| compound | space group | theory | result | experiment |
|---|---|---|---|---|
| tetragonal Mg3MoO4(SO4)2 | #141 | DFT-r2SCAN | net magnetization 0.00 μB/atom | - |
| monoclinic InAlTe2 | #15 | r²SCAN+rVV10 | density 4.98 g/cc; formation energy ΔE_cp relative to the most competing phases 50 meV per atom; atomization energy per atom 3.25 eV per atom | - |
| monoclinic LiOH·H2O | #6 | DFT-HSE06 | calculated smallest valence-to-conduction band separation at the same k-point 6.82 eV | - |
| BiInSe3 | R3m | HSE06 with spin-orbit coupling | calculated band-gap energy 0.65 eV | BiInSe3 (alloy, R-3m): band gap = 0.85 eV (film, optical) |